Measurements on CaMoO3 (Pnma) find a volume of 11.84 Å³/atom (diffraction). Calculations on orthorhombic CaMoO3 (Imma, #74) with r²SCAN yield a volume of 11.9 Å³/atom. With r²SCAN, we obtain for tetragonal Rh2VSi (I4/mmm, #139) a volume of 13.1 Å³/atom. Calculations on rhombohedral K3Fe2O8 (R-3m, #166) with r²SCAN yield a formation energy of -1.37 eV/atom. Measurements on MnI2 (hexagonal, P-3m1) find an ordered moment of 4.6 μB (for Mn, neutron diffraction). With r²SCAN+rVV10, we obtain for rhombohedral manganese(II) iodide (MnI2) (R-3m, #166) a largest atomic moment of 4.53 μB, a magnetisation of 0.00 T and a lead of parallel spins over the best other order of -5 meV per magnetic atom. Calculations on cubic Ba2PbTiO6 (Fm-3m, #225) with GGA-PBE yield a magnetic moment of 0.00 μB/atom. With GGA-PBE, we obtain for CeIr2B2 (Fddd) a largest atomic moment of 0.77 μB, a magnetisation of 0.15 T, a size of the spin polarisation at Fermi level of 54 % and a lead of parallel spins over the best other order of 11 meV per magnetic atom. With r²SCAN, we obtain for tetragonal KCu2ZnH5 (I4/mcm, #140) a Bader charge of H of -0.44 e. With a test of r²SCAN's magnetic order (no splitting calculated), we obtain for spinel Cu2GeO4 (I4_1/amd, #141) a mean altermagnetic splitting in HSE06 of 0.000 eV. With r²SCAN+U, we obtain for cubic Sr2MnVO6 (Fm-3m, #225) a density of 5.42 g/cm³, an energy above competing phases of 90 meV/atom and a states at Fermi level of 0.12 per eV per atom. Calculations on trigonal AlMoCl6 (P-31m, #162) with r²SCAN+rVV10 yield a largest atomic moment of 1.92 μB, a magnetisation of 0.00 T and a lead of parallel spins over the best other order of -163 meV per magnetic atom. Calculations on monoclinic KLi(N3)2 (C2/c, #15) with r²SCAN yield a computed band gap of 4.65 eV. With HSE, we obtain for Li3ZnInGe2 (R3m) a computed least direct gap of 0.40 eV. Experimentally, NiP2 (C2/c) has an optical gap of 0.73 eV (298 K). Calculations on monoclinic nickel diphosphide with HSE yield a computed band gap of 1.21 eV. Calculations on monoclinic CaV2SiO6 (Cc, #9) with r²SCAN+U yield a volume of 11.6 Å³/atom. With r²SCAN, we obtain for half-Heusler MnCoSb (F-43m, #216) a largest atomic moment of 3.68 μB and a size of the spin polarisation at Fermi level of 68 %. Experimentally, MoO3 (orthorhombic alpha-MoO3, Pnma) has a smallest direct gap of 3.2 eV (nanostructure, diffuse reflectance spectroscopy). With HSE, we obtain for monoclinic molybdenum trioxide (MoO3) (P2_1/c, #14) a computed least direct gap of 3.22 eV. With GGA-PBEsol, we obtain for rhombohedral Pd2PbSn3 (R3m, #160) a density of 9.34 g/cm³ and a states at Fermi level of 0.39 per eV per atom. With r²SCAN+rVV10, we obtain for triclinic Na2Si5B50O18 (P1, #1) a formation energy of -1.17 eV/atom. With r²SCAN+rVV10, we obtain for trigonal K2GeTeO6 (P-31c, #163) a shear modulus of 46 GPa and a Young's modulus of 118 GPa. Calculations on 1T-Nb2CS2 with optB86b-vdW yield a magnetic moment of 0.00 μB/atom. Calculations on IrSbP (P21/c) with HSE06 with spin-orbit coupling yield a computed band gap of 1.39 eV. Calculations on monoclinic Ba3MoO6 (P2_1/c, #14) with HSE yield a computed least direct gap of 3.65 eV. With r²SCAN, we obtain for tetragonal TiNiCu (I4mm, #107) a bulk modulus of 175 GPa. With r²SCAN, we obtain for monoclinic Sr2MnWO6 (P2_1/c, #14) a formation energy of -2.79 eV/atom. Measurements on BaAl2S4 (cubic, Pa-3) find a band gap of 4.1 eV. Calculations on orthorhombic barium thioaluminate (BaAl2S4) (Fdd2, #43) (start: HSE06) with G0W0@HSE06 yield a least direct gap by G0W0 from HSE06 of 5.25 eV and an excess of the least direct gap over the band gap by G0W0 from HSE06 of 0.00 eV. With r²SCAN, we obtain for cubic iron mononitride (FeN) (F-43m, #216) a computed least direct gap of 0.83 eV. Calculations on orthorhombic magnesium hexafluorozirconate (MgZrF6) (Cmcm, #63) with r²SCAN yield a density of 2.75 g/cm³, an energy above competing phases of 46 meV/atom and a cohesive energy of 5.51 eV/atom. With r²SCAN+D4, we obtain for monoclinic NH4PBr4 (C2/m, #12) a density of 2.67 g/cm³ and an energy above competing phases of 25 meV/atom. As measured, NaAg(CN)2 (C2/c) has a volume of 17.61 Å³/atom (diffraction). Calculations on monoclinic NaAg(CN)2 (C2/m, #12) with r²SCAN yield a volume of 17.1 Å³/atom. With r²SCAN, we obtain for cubic Ti2MoSn (Fm-3m, #225) a magnetic moment of 0.00 μB/atom. Calculations on monoclinic (As4S4)(NH3)2 (C2, #5) with r²SCAN+D4 yield a magnetic moment of 0.00 μB/atom. With GW (G0W0@r²SCAN), we obtain for AuAlO2 (I41/a) (start: r²SCAN) a computed band gap of 1.65 eV.